KLuW2O8 (C2/c) | r²SCAN+D4 | volume 13 Å³ per atom; vs expt.: volume = 12.85 Å³/atom (293 K, diffraction)
TmIn3 (Pm-3m) | optB86b-vdW | volume 24 Å³ per atom; vs expt.: volume = 22.10 Å³/atom (diffraction)
BaAg2SnS4 (I222) | r²SCANh | volume 25 Å³ per atom; vs expt.: volume = 24.78 Å³/atom (diffraction)
alpha-PbAlO(BO3) | SCAN | volume 11 Å³ per atom; vs expt.: volume = 11.33 Å³/atom (diffraction)
rutile FeF2 (P42/mnm) | OFR2 | volume 12 Å³ per atom; vs expt.: volume = 12.17 Å³/atom (diffraction)
NaCl-type thorium mononitride | PET-OMat (a learned potential that was trained on PBE), at its own relaxed structure and not DFT's | volume 17 Å³ per atom; vs expt.: volume = 17.07 Å³/atom (diffraction)
BaFeF4 (Cmc21) | BLYP | volume 16 Å³ per atom; vs expt.: volume = 15.33 Å³/atom (diffraction)
YNiGe3 (Cmmm) | HSEsol | volume 17 Å³ per atom